Nb2Co3Ag (R-3m, No. 166), uniaxial strain ε = -1.5% along [1-100] by DFT (PBE) (remark: doubtful) => net moment 0.79 μB per atom
YLaSiGeO7 (P1, No. 1), (010) in-plane biaxial strain of +1.2% by DFT (r2SCAN) => mean electron mass 0.51 electron masses
ZrTi2W3N6 (P3m1, No. 156) by DFT (r2SCAN) => density of states within about 0.4 eV of the Fermi level 0.384 states/eV per atom
B2 NiMn (Pm-3m) by DFT (r2SCAN) => density of states within about 0.2 eV of the Fermi level 0.514 states/eV per atom, spin polarisation near the Fermi level -37.69 %, largest spin moment on one atom 3.848 μB
SrMnSi2 (I4/mmm, No. 139) by MACE-MPA-0 (machine-learned potential) => shear modulus (Hill average) 30.05 GPa, Young's modulus (Hill average) 77.92 GPa, elastic constant C11 93.17 GPa, elastic constant C12 43.00 GPa, elastic constant C13 49.38 GPa, elastic constant C33 106.8 GPa
2H-aluminium phosphide, lattice parameters set to GaP values by DFT (PBE) => computed smallest direct gap 2.365 eV [expt.: unstrained AlP (F-43m): smallest direct gap 3.6 eV (298 K)]
rutile SnO2 (P42/mnm) by DFT (LDA) => computed band gap 0.75 eV [expt.: band gap 3.8 eV (rutile, powder, UV-vis-NIR diffuse reflectance)]
Sn2Ge3 (R-3m, No. 166), (0001) in-plane biaxial strain of +1.6% by GFN1-xTB (tight binding) => volume 28.1 Å³ per atom